crystal & space group & case & measured & functional & remark & atomic volume [Å^3/atom] \\
\hline
BaCaAlAu2 & I-4m2 & - & - & r²SCAN & - & 26.5 \\
MnAu2 & I4/mmm & - & - & WC & - & 16.3 \\
CdInGaSe2Te2 & C2 & 1 GPa & - & GGA-PBEsol & - & 29.3 \\
CsGaS2 & C2 & - & CsGaS2 (C2/c): volume 30.83 Å³/atom (diffraction) & r²SCAN & - & 35.2 \\
BaTaNbF6 & P312 & - & - & HISS+SOC & - & 15.0 \\
Al2AsSbO8 & Cmmm & - & - & r2SCAN+rVV10 & - & 9.5 \\
ZnWSe4 & C2/c & - & - & r2SCAN+rVV10 & - & 24.9 \\
HfNb2 & P-62m & - & - & GAM & - & 19.9 \\
RbNiBiF6 & P3 & - & - & r2SCAN+rVV10 & doubtful: it relaxed to a cell whose proportions differ from the given one's by over 8% & 14.7 \\
Ga2S2Te & I41md & - & - & r2SCAN0 & - & 25.6 \\
La3Bi6SbAs2 & C2/m & - & - & PET-OMat-S (machine-learned potential) & doubtful: it relaxed to a cell whose proportions differ from the given one's by over 8% & 29.8 \\
TiPtSe4 & P-3m1 & - & - & DFT-LDA & - & 20.0 \\